Calculated properties

When cobalt platinum telluride (CoPtTe4) (C2/m, monoclinic) is calculated with r²SCAN+rVV10, the plasma frequency is 3.98 eV, the rms Fermi velocity is 7.28 ×10⁵ m/s, the resistivity times mean free path is 24.1 ×10⁻¹⁶ Ω m², the lowest plasma frequency is 3.11 eV, the highest plasma frequency is 4.49 eV and the resistivity times mean free path along best axis is 19.0 ×10⁻¹⁶ Ω m².
When La2ScZn (Imm2) is calculated with r2SCAN, the plasma frequency is 2.37 eV, the rms Fermi velocity is 2.39 ×10⁵ m/s, the resistivity times mean free path is 22.4 ×10⁻¹⁶ Ω m², the lowest plasma frequency is 1.88 eV, the highest plasma frequency is 2.76 eV and the resistivity times mean free path along best axis is 16.9 ×10⁻¹⁶ Ω m².
When CaCe3P4 (Cmmm) is calculated with r2SCAN, the plasma frequency is 0.64 eV, the rms Fermi velocity is 0.48 ×10⁵ m/s, the resistivity times mean free path is 85.0 ×10⁻¹⁶ Ω m², the lowest plasma frequency is 0.54 eV, the highest plasma frequency is 0.72 eV and the resistivity times mean free path along best axis is 66.0 ×10⁻¹⁶ Ω m².
When nickel copper silver nitride (Ni2CuAgN) (P4/mmm, tetragonal) is calculated with r2SCAN, the plasma frequency is 3.32 eV, the rms Fermi velocity is 3.20 ×10⁵ m/s, the resistivity times mean free path is 15.2 ×10⁻¹⁶ Ω m², the lowest plasma frequency is 2.32 eV, the highest plasma frequency is 3.72 eV and the resistivity times mean free path along best axis is 12.2 ×10⁻¹⁶ Ω m².
When alpha-Al is calculated with r2SCAN, the plasma frequency is 12.32 eV, the rms Fermi velocity is 15.7 ×10⁵ m/s and the resistivity times mean free path is 5.35 ×10⁻¹⁶ Ω m². In experiments on Al (Fm-3m), the plasma energy is 12.5 eV (298 K, intraband Drude strength, optical) and the product of resistivity and mean free path is 7.6 10⁻¹⁶ Ω m² (single crystal, by Fuchs' model, residual resistivity against thickness).
We ran r2SCAN on the Ba-Sr compound Ba2Sr5 (C2/c, monoclinic) and found that its plasma frequency is 1.17 eV, its rms Fermi velocity is 2.64 ×10⁵ m/s, its resistivity times mean free path is 115 ×10⁻¹⁶ Ω m², its lowest plasma frequency is 0.89 eV, its highest plasma frequency is 1.58 eV and its resistivity times mean free path along best axis is 68.8 ×10⁻¹⁶ Ω m².
When the Zr-Cu-Sn compound ZrCuSn2 (P4/nmm, tetragonal) is calculated with r2SCAN, the plasma frequency is 4.44 eV, the rms Fermi velocity is 5.64 ×10⁵ m/s, the resistivity times mean free path is 15.1 ×10⁻¹⁶ Ω m², the lowest plasma frequency is 3.59 eV, the highest plasma frequency is 4.80 eV and the resistivity times mean free path along best axis is 13.3 ×10⁻¹⁶ Ω m².
We ran r2SCAN on the Hf-Cr-Co compound Hf2Cr3Co (C2/m, monoclinic) and found that its plasma frequency is 2.99 eV, its rms Fermi velocity is 2.71 ×10⁵ m/s, its resistivity times mean free path is 16.9 ×10⁻¹⁶ Ω m², its lowest plasma frequency is 2.62 eV, its highest plasma frequency is 3.28 eV and its resistivity times mean free path along best axis is 14.6 ×10⁻¹⁶ Ω m².
When niobium aluminum arsenide (Nb5AlAs2) (I4/mcm, tetragonal) is calculated with r2SCAN, the plasma frequency is 3.08 eV, the rms Fermi velocity is 3.63 ×10⁵ m/s, the resistivity times mean free path is 20.8 ×10⁻¹⁶ Ω m², the lowest plasma frequency is 2.79 eV, the highest plasma frequency is 3.58 eV and the resistivity times mean free path along best axis is 16.5 ×10⁻¹⁶ Ω m².
When ordered Zr0.25Ti0.75Sb (R3, rhombohedral) is calculated with r2SCAN, the plasma frequency is 3.41 eV, the rms Fermi velocity is 4.21 ×10⁵ m/s, the resistivity times mean free path is 18.5 ×10⁻¹⁶ Ω m², the lowest plasma frequency is 3.38 eV, the highest plasma frequency is 3.42 eV and the resistivity times mean free path along best axis is 18.5 ×10⁻¹⁶ Ω m².
When the Ca-Hf-Pd compound Ca3HfPd4 (P4/mmm, tetragonal) is calculated with r2SCAN, the plasma frequency is 4.11 eV, the rms Fermi velocity is 5.57 ×10⁵ m/s, the resistivity times mean free path is 17.3 ×10⁻¹⁶ Ω m², the lowest plasma frequency is 2.98 eV, the highest plasma frequency is 4.58 eV and the resistivity times mean free path along best axis is 14.6 ×10⁻¹⁶ Ω m².
We ran r2SCAN on the Sc-Ru-Al compound ScRu2Al2 (P4/mbm, tetragonal) and found that its plasma frequency is 3.79 eV, its rms Fermi velocity is 4.99 ×10⁵ m/s, its resistivity times mean free path is 18.1 ×10⁻¹⁶ Ω m², its lowest plasma frequency is 3.77 eV, its highest plasma frequency is 3.83 eV and its resistivity times mean free path along best axis is 15.1 ×10⁻¹⁶ Ω m².
We ran r2SCAN on LaRh3Ga2 (P6/mmm) and found that its plasma frequency is 5.36 eV, its rms Fermi velocity is 5.99 ×10⁵ m/s, its resistivity times mean free path is 11.6 ×10⁻¹⁶ Ω m², its lowest plasma frequency is 3.33 eV, its highest plasma frequency is 8.01 eV and its resistivity times mean free path along best axis is 5.64 ×10⁻¹⁶ Ω m².
When the Ti-Mn-Rh-Ga compound Ti3MnRh2Ga3 (P-62m, hexagonal) is calculated with r2SCAN, the plasma frequency is 2.64 eV, the rms Fermi velocity is 2.66 ×10⁵ m/s, the resistivity times mean free path is 21.9 ×10⁻¹⁶ Ω m², the lowest plasma frequency is 2.37 eV, the highest plasma frequency is 3.10 eV and the resistivity times mean free path along best axis is 18.3 ×10⁻¹⁶ Ω m².
We ran r2SCAN on copper iron titanium selenide (Cu6FeTiSe8) (P-42m, tetragonal) and found that its plasma frequency is 1.27 eV, its rms Fermi velocity is 1.81 ×10⁵ m/s, its resistivity times mean free path is 59.9 ×10⁻¹⁶ Ω m², its lowest plasma frequency is 1.10 eV, its highest plasma frequency is 1.35 eV and its resistivity times mean free path along best axis is 53.5 ×10⁻¹⁶ Ω m².
When the Sr-Mg-Pt-Sn compound SrMgPt2Sn (I-4m2, tetragonal) is calculated with r2SCAN, the plasma frequency is 5.14 eV, the rms Fermi velocity is 7.21 ×10⁵ m/s, the resistivity times mean free path is 13.8 ×10⁻¹⁶ Ω m², the lowest plasma frequency is 4.67 eV, the highest plasma frequency is 5.36 eV and the resistivity times mean free path along best axis is 12.3 ×10⁻¹⁶ Ω m².